Simulation summary

HSE predicts that H4MnNBr3 [P63] (on the lattice of H4FeNBr3) has a calculated energy band gap of 3.64 eV.
rVV10 gives gamma-glycine (C2H5NO2) (pressurized to 2 GPa) a conduction-band effective mass of 2.20 mₑ.
r2SCAN+rVV10 gives Zn3GeS4 [Pmm2, no. 25] a formation energy per atom of -0.70 eV/atom.
r²SCAN gives hexagonal Mn3Sn [P63/mmc, no. 194] an elastic stiffness coefficient c13 of 25.19 GPa, an elastic stiffness coefficient c33 of 150.9 GPa, an elastic stiffness coefficient c44 of 60.87 GPa, a largest on-site spin moment of 3.831 Bohr magnetons, a VRH Poisson's ratio of 0.143 and a polycrystalline P-wave velocity of 4.284 km/s. As measured, it has a C13 of 18.1 GPa (hexagonal kagome, antiferromagnetic, single crystal, 300 K, resonant ultrasound spectroscopy), a C33 of 165.3 GPa (hexagonal kagome, antiferromagnetic, single crystal, 300 K, resonant ultrasound spectroscopy), a C44 of 52 GPa (hexagonal kagome, antiferromagnetic, single crystal, 300 K, resonant ultrasound spectroscopy) and an ordered moment of 2.54 μB (single crystal, for Mn, single-crystal neutron diffraction at 300 K).